First-principles data

LaZnGa [C2/m] | PET-OMat-S (machine-learned potential) | Debye temperature Θ_D from the average sound velocity 270.4 K
Li2HgGeS2Se2 [Fmm2, No. 42] | DFT (r2SCAN) | Debye temperature Θ_D from the average sound velocity 226.6 K
Zr3CP [Cmcm, No. 63] | DFT-PBEsol | Debye temperature Θ_D from the average sound velocity 524.6 K
CdCu2I4 [I-42m, No. 121] | DFT-PBEsol | Debye temperature Θ_D from the average sound velocity 140.0 K
Cs4HClBr2 [P2/m, No. 10] | DFT-PBEsol | Debye temperature Θ_D from the average sound velocity 123.3 K
Ta2Nb2Ni5 [Immm, No. 71], at the lattice parameters of Ta2Nb2Ir5 | DFT (r2SCAN) | Debye temperature Θ_D from the average sound velocity 249.9 K
orthorhombic perovskite MgTiO3 | DFT-PBEsol | Debye temperature Θ_D from the average sound velocity 809.8 K; vs expt.: MgTiO3 (R-3): Debye temperature = 687 K (from elastic constants, from the density and sound velocities measured by Liebermann)
Ir3AgCu2Al2 [Pmmm, No. 47] | DFT (r2SCAN) | Debye temperature Θ_D from the average sound velocity 358.4 K
MnZn3Te2Se2 [Cmm2, No. 35], at the lattice parameters of MnNi3Te2Se2 | DFT-PBEsol | Debye temperature Θ_D from the average sound velocity 274.3 K
YC2 [C2/c, No. 15] | DFT (r2SCAN) | Debye temperature Θ_D from the average sound velocity 443.5 K
RbV2S2O [P4/mmm, No. 123] | MACE-MPA-0 (machine-learned potential) | Debye temperature Θ_D from the average sound velocity 288.6 K
TaNb2MoC4 [P1, No. 1], P1 configuration | DFT-PBEsol | Debye temperature Θ_D from the average sound velocity 688.6 K
Hf2CrAg [P4/mmm] | DFT-PBEsol | Debye temperature Θ_D from the average sound velocity 233.9 K
MgScTa [I4mm, No. 107] | DFT (r2SCAN) | Debye temperature Θ_D from the average sound velocity 287.1 K
IrCu2Al4 [Cmmm, No. 65] | hybrid DFT (HSE06) | Debye temperature Θ_D from the average sound velocity 486.2 K
ordered KIn0.5Ga0.5Te2 [C2, No. 5] | PET-MAD-S 1.6 (machine-learned potential) | Debye temperature Θ_D from the average sound velocity 145.3 K